Simulation summary

Ta3NbN4 (space group P-6m2); r²SCAN; formation energy -1.34 eV/atom
KBa7Hf8N16 (space group Amm2); r²SCAN; bulk modulus K 107 GPa
BeMgTe2 (space group Pna21); r²SCAN+rVV10; effective hole mass mh* along the direction of largest mass 1.37 m_0; VB1–VB2 splitting at the VBM 0.06 eV; minimum splitting between the top two valence bands near the VBM 0.00 eV; magnitude of the exchange splitting of the valence band edge 0.00 eV
S28Se2W7 (space group P1); HSE06+D3; calculated band gap 2.34 eV
(331) OsRhY2 surface (space group Fm-3m); r²SCAN; specific surface energy 1.76 J/m^2
BiP9 (space group P21); HSE; formation energy 0.06 eV/atom
(100) cristobalite-type NOP surface (space group I212121); r²SCAN; specific surface energy 1.26 J/m^2
(10-17) Ba2In2Te3 surface (space group R-3m); r²SCAN+rVV10; IP 3.62 eV
zircon-type AsHoO4; r²SCAN+rVV10; V/N 12.8 A^3/atom
Cs2O7Sc4 (space group C2/m); r²SCAN+rVV10; shear modulus 45 GPa; tensile modulus 116 GPa
Fe2Mo3O12 (space group Pbcn); r²SCANh; formation energy -1.99 eV/atom [expt.: Fe2Mo3O12 (P21/c): formation enthalpy -702 kcal/mol (298 K)]
B2N8Nb9 (space group P-6m2); r²SCAN; formation energy -1.22 eV/atom
CuP2Si (space group I-42d); r²SCAN; D_calc 3.60 g/cm3; decomposition energy ΔEd (compound minus competing phases) 68 meV atom⁻¹; cohesive energy Ec 4.01 eV/atom; density of states at the Fermi energy 0.59 per eV per atom
AsO5P (space group C2/c); HSE; calculated band gap 4.87 eV
CuO6P2 (space group P2/c); HSE; V/N 12.8 A^3/atom [expt.: CuO6P2 (C2/c): volume 11.86 Å³/atom (diffraction)]
As2BeGe (space group I-42d); HSE; calculated direct band gap 1.69 eV; calculated Eg (with SOC) 1.17 eV; D_calc 4.87 g/cm3; decomposition energy ΔEd (compound minus competing phases) -63 meV atom⁻¹
Bi2O5Ti (space group Cm); r²SCAN; D_calc 7.33 g/cm3; decomposition energy ΔEd (compound minus competing phases) 26 meV atom⁻¹; cohesive energy Ec 4.97 eV/atom
Ni2TaTe2 (space group Pnma); a learned potential, quasi-harmonic to first order, on a structure that the potential relaxed and DFT didn't; thermal expansion coefficient along the c axis at room temperature from a machine-learned potential 7.7 ppm/K
Mg3Pt12Ta (space group P4/mmm); r²SCAN; magnetization M 0.00 μB/atom
Ti8CdB14Sb (space group P3m1); r²SCAN, with faces that a learned potential relaxed and DFT didn't; formation energy of a 5 nm nanoparticle from MLIP-relaxed slabs (no DFT relaxation) -0.813 eV/atom
BiAs3O6 (space group P212121); r²SCAN+rVV10; calculated band gap 2.69 eV
GaHf3Ni4Sn3Ta (space group P-42m), neutral Ni vacancy; r²SCAN; vacancy-induced change in total magnetic moment 0.00 μ_B
GdBi18Sb5Se36 (space group Pm); r²SCAN+rVV10; shear modulus 12 GPa; tensile modulus 33 GPa
ordered In0.5Al0.5N (space group Pna21), N vacancy; the study of a defect in DD-RSH-CAM (with r²SCAN+rVV10's lattice and size correction); energy distance from the anion vacancy's deepest charge transition level to the closer band edge with the DD-RSH-CAM hybrid functional 0.90 eV
CsP2Si3 (space group Cmc21); r²SCAN+rVV10; shear modulus 20 GPa; tensile modulus 52 GPa
(0001) As7Hg6MoP7 surface (space group R3); r²SCAN+rVV10; specific surface energy 0.22 J/m^2
CoPtP (space group Pnma), (201) surface, no spin; r²SCAN; work function Φ 5.17 eV
(001) CaGa2Rh2 surface (space group I4/mmm); r²SCAN; work function Φ 2.61 eV
Br6Ni2Sn (space group P-31c); r²SCAN+rVV10; bulk modulus K 22 GPa
Sc5Se6S2 (space group P21); r²SCAN+rVV10 (remark: the magnetic order is undecided); magnetization M 0.01 μB/atom
L12 AlFe3; r²SCAN; D_calc 6.68 g/cm3; decomposition energy ΔEd (compound minus competing phases) 12 meV atom⁻¹; cohesive energy Ec 4.57 eV/atom; density of states at the Fermi energy 0.38 per eV per atom [expt.: AlFe3 (Fm-3m): density 6.72 g/cm³]
Al16Fe7Ti6 (space group Fm-3m); r²SCAN; magnetization M 0.12 μB/atom